Computed values

AlB6N4As3 (Cm, no. 8) by PET-MAD-S 1.6 (machine-learned potential) (remark: doubtful: it relaxed to a cell whose proportions differ from the given one's by over 8%) -> shear modulus (VRH average) 93.03 GPa, Young's modulus E in the Hill approximation 218.6 GPa, νH 0.175, longitudinal wave speed cL in a polycrystal 7.327 km s⁻¹, polycrystalline transverse sound velocity 4.599 km s⁻¹, elastic Debye temperature θD 698.6 K
B2 rubidium iodide by GW (G0W0@PBEsol) -> theoretical bandgap 5.30 eV [experiment: RbI (Fm-3m): band gap = 6.37 eV]
InNaF4 (R-3m, no. 166) by DFT-PBEsol -> average electron effective mass 0.54 m0
PtSiCSn (R3m), on the lattice of PbSiCSn by r2SCAN+rVV10 -> average Fermi velocity 6.488 10⁵ m/s
TiHf2O6 (P-3m1, no. 164) by DFT-r2SCAN -> average volume per atom 10.3 Å³ per atom
Ga3In4P6As (R3m, no. 160) by DFT-PBEsol (remark: doubtful: the gap is so narrow that the bands may be inverted) -> average electron effective mass 0.05 m0
SnLa2N2S2 (P-6m2, no. 187) by DFT-PBEsol (remark: doubtful: it includes the strain energy of another functional's geometry) -> formation energy from the elements -0.95 eV atom⁻¹
YGaN2 (P-4m2) by DFT-PBE -> theoretical lowest direct bandgap 1.663 eV
Bi2Se (P-3m1, no. 164), +3.6% [11-20] uniaxial strain, lateral dimensions fixed by PBE+D3(BJ) (remark: doubtful) -> density of states within about 0.4 eV of the Fermi energy 0.474 states/eV per atom, energy difference ΔE with respect to the unstrained lattice 8.344 meV/atom
HP3-silicon disulfide by HSE06+D3(BJ) -> theoretical bandgap 4.35 eV
MoHfN2 (P-6m2, no. 187), +0.8% [1-100] uniaxial strain by DFT-PBEsol -> theoretical bandgap 0.00 eV
Zn2CdO3 (Cm, no. 8), shear strain of +1.5% between the [100] and [010] directions by PBE0@PBE -> theoretical bandgap 2.52 eV
ordered W0.5Mo0.5SSe (P-6m2, no. 187) by PET-MAD-S 1.6+D3(BJ) (machine-learned potential) -> formation energy from the elements -0.87 eV atom⁻¹
MoVTaO8 (Cm, no. 8), -4.5% equibiaxial strain in (100) by DFT-r2SCAN -> average electron effective mass 1.14 m0
ordered Hf0.5Zr0.5O2 (Pc, no. 7), +2% equibiaxial strain in (100) by DFT-r2SCAN -> theoretical lowest direct bandgap 4.421 eV
ordered Ca0.5Sr0.5ZrO3 (Pmm2, no. 25) by r2SCAN+rVV10 (remark: doubtful) -> directional harmonic mean hole mass ⟨1/mh*⟩⁻¹ 1.794 m0
Zn5CaO6 (Cm, no. 8) by DFT-PBE -> theoretical density 4.852 g/cm^3, average nearest-neighbor distance 2.015 angstrom, a 12.24 angstrom, unit-cell parameter b 3.376 angstrom, c-axis length 7.919 angstrom, lattice angle β of the conventional cell 104.5 degrees
ordered In0.4Al0.4Ga0.2P (C2, no. 5) by DFT-PBEsol -> theoretical lowest direct bandgap 1.757 eV
RuRb2F6 (P-3m1, no. 164) by DFT-PBE -> net magnetic moment μ 0.22 μB per atom
trigonal selenium, -2.4% equibiaxial strain in (10-10) by GW (G0W0@PBEsol) -> theoretical bandgap 0.96 eV [experiment: unstrained Se (P3121): band gap = 1.8 eV (0 K)]
BiSbSTe2 (R3m, no. 160) by PBE+D3(BJ) -> directional harmonic mean hole mass ⟨1/mh*⟩⁻¹ 0.168 m0
PbGeSTe (R3m) by DFT-r2SCAN -> formation energy from the elements -0.31 eV atom⁻¹
anatase TiO2 (I41/amd) by r2SCAN+rVV10 -> theoretical bandgap 2.47 eV [experiment: band gap = 3.2 eV (anatase, bulk value)]
ordered AlSe0.5S0.5 (P-6m2, no. 187), -1.6% equibiaxial strain in (0001) by PBE+D3(BJ) (remark: without LO-TO splitting) -> ω_max(Γ) 495 cm⁻¹
manganese(II) bromide (C2/m, no. 12), shear strain of +1.5% between the [010] and [001] directions by DFT-PBE -> net magnetic moment μ 0.00 μB per atom
ordered Mg0.25Cd0.25Zn0.5S (P3m1, no. 156) by DFT-PBEsol -> average volume per atom 21.4 Å³ per atom
NiFe4 (R-3m, no. 166) by MEAM (force field) -> lowest zone-center optical phonon frequency (negative if imaginary) 65.66 cm⁻¹
simple cubic arsenic by DFT-r2SCAN -> average volume per atom 19.9 Å³ per atom [experiment: As (R-3m): volume = 21.30 Å³/atom (4 K, diffraction)]
AlTi4CuSe8 (F-43m, no. 216) by DFT-PBE -> average volume per atom 21.6 Å³ per atom
Ni3Co3Fe2 (P-4m2, no. 115) by DFT-PBE -> net magnetic moment μ 1.51 μB per atom
CrTlAgO3 (Pnma, no. 62) by DFT-r2SCAN -> largest single-site spin moment (m_max) 2.700 μB
TlPt5Si (P4/mmm, no. 123), +1.5% equibiaxial strain in (001) by PBE+rVV10L -> density of states within about 0.2 eV of the Fermi energy 0.527 states/eV per atom